DFT results

According to DFT-HSE06, VPd7 intermetallic in I4/mmm (+2% [110] uniaxial strain, lateral dimensions fixed) (remark: without LO-TO splitting) has a highest phonon wavenumber at q = 0 (without LO–TO splitting) of 230 cm-1. According to DFT-HSE06, In2GaAlP2As2 in Cm has a crystallographic density Dx of 4.601 g/cm³, an average distance from each atom to its closest neighbor of 2.446 Å, a unit-cell edge length a of 13.61 Å, a cell length b of 4.091 Å, a lattice parameter c of 7.087 Å and a lattice angle β of the conventional cell of 100.0 degrees. According to optB86b-vdW, Cu3Al5 intermetallic in P-6m2 has a calculated electronic band gap of 0.00 eV. At the DFT-r2SCAN level, the calcium aluminum oxide Ca3AlO in Pm-3m shows a N(E) within ~0.4 eV of EF of 0.520 states/eV per atom. At the DFT-HSE06 level, ordered Zr0.5Ti0.5Si in Pmn2_1 shows a N(E) within ~0.2 eV of EF of 0.204 states/eV per atom. At the optB88-vdW level, Cu2Al intermetallic in I4/mmm shows a N(E) within ~0.2 eV of EF of 0.258 states/eV per atom and a Fermi-surface average of vF of 10.11 10⁵ m/s. At the DFT-HSE06 level, ordered In0.5Ga0.5As0.25P0.5Sb0.25 in P2 shows a ΔHf of -0.30 eV atom⁻¹. At the rVV10 level, Ruddlesden-Popper Ba2ZrO4 in I4/mmm (-4.5% biaxial strain in the (001) plane) shows a cell volume per atom of 16.4 Å3/atom. In experiments on unstrained Ba2ZrO4 (I4/mmm), the volume is 17.16 Å³/atom (diffraction).